rMGGAC gives MoTaO4 (P2/m) a net magnetic moment μ of 0.5 μB/atom. HSE gives GaCo$_{2}$Fe (Fm-3m) a net magnetic moment μ of 1.4 μB/atom. Experimentally, it has a saturation moment per atom of 1.292 μB. r2SCAN+rVV10 predicts that Cu$_{2}$AuNiPt$_{2}$Fe$_{2}$ (P-4m2) (superlattice with a 2 + 2 repeat) has a net magnetic moment μ of 1.0 μB/atom. optB86b-vdW gives CoFeMn$_{4}$Ge$_{2}$ (P-4m2) (superlattice with a 2 + 2 repeat) (remark: doubtful) a net magnetic moment μ of 0.6 μB/atom.